Computed values

With HSE06 hybrid DFT, we obtain for neutral V_Fe (next to 8 Fe) in Fe6Co (#166) (28-atom simulation cell) a density of states within about 0.4 eV of the Fermi level of 0.351 states/eV per atom, a spin polarisation near the Fermi level of -40.57 %, a net spin moment of the cell of 71.56 μB and a largest spin moment on one atom of 3.112 μB.
With optB86b-vdW, we obtain for Ti2Pd2GaBi (#122) (remark: doubtful: it includes the strain energy of another functional's geometry) a formation energy of -0.44 eV per atom.
Calculations on the (11-20) surface of Co2Cu3Al2 (#160) (film 6.5 angstroms in thickness) with GGA-PBEsol yield a density of states within about 0.2 eV of the Fermi level of 0.743 states/eV per atom and a largest spin moment on one atom of 1.773 μB.
Experimentally, GaS (3-layer polytype, R-3m) has a band gap of 2.55 eV (film, room-temperature photoluminescence). Calculations on Ti_Ga in GaS (#166) (with 12.5% titanium) with HSE06+D3(BJ) (remark: doubtful: the run may have ended in a false, metastable or unconverged electronic or spin state) yield a calculated widest gap near the Fermi level of 0.826 eV and a calculated gap between filled and empty levels of 0.000 eV.
With r2SCAN meta-GGA, we obtain for Fe_Co in MnCo2Sn (#225) (1 out of 16) a density of states within about 0.4 eV of the Fermi level of 0.510 states/eV per atom, a net spin moment of the cell of 45.15 μB and a largest spin moment on one atom of 3.512 μB.
With r2SCAN meta-GGA, we obtain for the (010) surface of SrPt2As2 (P21/c) (4.5 Å film) a mean distance to the nearest neighbour of 2.604 Å, a distance between the film's outermost nuclei of 2.734 Å and a shortest distance between two atoms of 2.477 Å.
Calculations on Ba8S7O (#164) with r2SCAN meta-GGA yield a formation energy of -2.36 eV per atom.
Calculations on Cd3Hg2Te5 (Imm2) with r2SCAN meta-GGA yield a formation energy of -0.42 eV per atom.
Calculations on a thin film exposing the (10-10) face of Nb2RuAl3 (≈13-Å-thick layer with the outermost Al substituted by Si, indices in the ordered crystal's lattice basis) with HISS+SOC yield a density of states within about 0.2 eV of the Fermi level of 0.429 states/eV per atom.
With EAM (force field), we obtain for Pt5PdCo4Ni2 (#44) a shear modulus (Hill average) of 62.57 GPa, a Young's modulus (Hill average) of 171.7 GPa, a highest zone-centre vibration of the computed cell of 250.8 cm⁻¹, a Poisson's ratio (Hill average) of 0.372, a longitudinal speed of sound in a polycrystal of 4.455 km/s and a transverse speed of sound in a polycrystal of 2.010 km/s.
Calculations on Cd_In in La3Rh2In3 (#157) (1 out of 9) with BEEF-vdW yield a density of states within about 0.4 eV of the Fermi level of 0.757 states/eV per atom.
Calculations on Ag_Hg (10-fold site) in Ba3Hg10In (#12) (1 out of 20) with GGA-PBEsol yield a substitution energy of 0.46 eV.